formula	symmetry	case	method	average volume per atom [Å³/atom]	experiment
AuNCO	Cmcm	-	vdW-DF2	17.4	-
barium indate (Ba2In2O5)	P4/mmm	-	GGA-PBEsol	16.2	Ba2In2O5 (Ima2): volume = 16.97 Å³/atom (diffraction)
MgHgCd2Te4	Pmm2	-	MS-B86bl	35.3	-
Li2TeIBr5	Cm	-1% [100] uniaxial strain	PET-OMat-S+D3(BJ) (machine-learned potential)	28.3	-
tellurobismuthite (bismuth telluride)	-	-	DFT-LDA	32.9	volume = 33.87 Å³/atom (diffraction)
Ga3InSb4Se4	Cm	-	r2SCAN+D3(BJ)	30.3	-
PtSnNbS6	P3m1	-	rVV10	21.0	-
TaZr4	P-1	-	GGA-PBEsol	21.1	-